Computed values

orthorhombic Ag$_2$SnTe$_3$ (Imm2) by r2SCAN -> formation energy -0.2 eV/atom
tetragonal LaMgIr$_2$Si (P4/nmm) by PBE -> magnetic moment 0.0 μB/atom
TaO2Cl (Cmcm) by DD-r2SCANH with spin-orbit coupling -> theoretical band gap 4.3 eV
Th2Au2Sn (P4/mbm) by r2SCAN -> theoretical band gap 0.0 eV
Fe3Sb (P63/mmc) by r2SCAN -> density 8.36 g/cm³, cohesive energy 4.06 eV/atom, states at Fermi level 0.461 per eV per atom
tetragonal Rb$_2$NiPtF$_6$ (I4/mmm) by r2SCAN+U -> volume 16 Å³/atom
NaCo5O6 (P1, no. 1) by r2SCAN+U -> magnetic moment 0.2 μB/atom
Gd2ThO2N2 (R-3m) by r2SCAN -> magnetic moment 0.0 μB/atom
tetragonal Ga$_4$AlN$_5$ (I$\bar{4}$) by r2SCANh -> magnetic moment 0.0 μB/atom
orthorhombic Pt$_5$S$_4$I$_2$ (Immm) by rev-vdW-DF2 -> formation energy -0.3 eV/atom
tetragonal Sr$_2$CuTiO$_5$ (P4mm), double counting: following, kelvin: 600 by PBEsol+DMFT at 600 K -> magnetic ions' share of the states at the poorer edge of the gap by DMFT, taken as 0 if there is no gap or a wide band sets it 0.0 %
monoclinic PdSO$_4$ (C2/c) by HSE06 -> magnetic moment 0.0 μB/atom
Ba2CoRuO6 (P-3m1) by r2SCAN+U -> largest atomic moment 1.50 μB, magnetisation 0.00 T, lead of parallel spins over the best other order -10 meV per magnetic atom
rhombohedral La$_2$Rh$_3$Zn$_{14}$ (R$\bar{3}$m) by r2SCAN -> density 8.07 g/cm³, cohesive energy 2.77 eV/atom, states at Fermi level 0.48 per eV per atom
ilmenite CdTiO$_3$ (R$\bar{3}$) by HSE06 -> theoretical band gap 4.7 eV [experiment: CdTiO3 (R-3): band gap 3.98 eV (film, 125.07 nm, UV-Vis transmission)]
CaTiF5 (C2/c) by r2SCAN+U -> density 2.90 g/cm³, energy above competing phases 0 meV/atom
trigonal GeAs (P3m1) by r2SCAN+D4 -> formation energy 0.1 eV/atom
tetragonal Na$_5$InS$_4$ (P$\bar{4}$2$_1$c) by r2SCAN -> density 2.38 g/cm³, cohesive energy 3.13 eV/atom
monoclinic Lu$_2$GaAlO$_6$ (P2$_1$/c) by r2SCAN -> density 8.76 g/cm³, energy above competing phases 24 meV/atom, cohesive energy 6.50 eV/atom
Zr2H (P-3m1) by r2SCAN -> formation energy -0.2 eV/atom
MnH2 (P41212) by r2SCAN -> formation energy 0.0 eV/atom
tetragonal Ag$_2$CuNbSe$_4$ (I$\bar{4}$) by vdW-DF-cx -> magnetic moment 0.0 μB/atom
monoclinic FePdF$_5$ (P2$_1$/c) by r2SCAN -> density 4.78 g/cm³, energy above competing phases 34 meV/atom, cohesive energy 3.95 eV/atom
orthorhombic CuF$_2$ (Pca2$_1$) by r2SCAN+rVV10 -> largest atomic moment 0.75 μB, magnetisation 0.00 T, lead of parallel spins over the best other order -17 meV per magnetic atom [experiment: CuF2 (P21/c): ordered moment 0.75 μB (for Cu, at 1.9 K, by neutron diffraction, on a powder)]
trigonal CsCu$_3$O$_2$ (P$\bar{3}$m1) by r2SCAN+rVV10 -> density 4.88 g/cm³, energy above competing phases 3 meV/atom, cohesive energy 3.96 eV/atom
trigonal BaNi$_4$O$_8$ (P$\bar{3}$m1) by r2SCAN+U -> formation energy -1.2 eV/atom
monoclinic Li$_8$Bi$_2$O$_7$ (Cm) by r2SCAN -> energy above competing phases 39 meV/atom
monoclinic Na$_3$Bi$_3$O$_8$ (P2/m) by r2SCAN+D3 -> volume 16 Å³/atom
orthorhombic SrNi$_5$Si$_3$ (Cmcm) by r2SCAN -> density 6.12 g/cm³, energy above competing phases -44 meV/atom, cohesive energy 4.93 eV/atom, states at Fermi level 0.44 per eV per atom
orthorhombic Cs$_2$Pt$_3$Se$_4$ (Fmmm), element: Cs by PBEsol, harmonic -> lowest optical phonon at Γ (negative if imaginary) by PBEsol 44 cm⁻¹, highest phonon at Γ without the LO shift by PBEsol 238 cm⁻¹, lowest phonon among the waves that double the cell (negative if imaginary) by PBEsol 13 cm⁻¹, most imaginary phonon (negative, or 0 if there is none) by PBEsol 0 cm⁻¹, top of the phonon spectrum by PBEsol 238 cm⁻¹, mean phonon frequency by PBEsol 121 cm⁻¹
monoclinic Na$_2$OsTaO$_6$ (C2/m) by r2SCAN -> density 7.44 g/cm³, energy above competing phases 9 meV/atom, cohesive energy 5.69 eV/atom, states at Fermi level 0.06 per eV per atom
AgPbIrF6 (P312) by HSE06 -> theoretical least direct gap 3.69 eV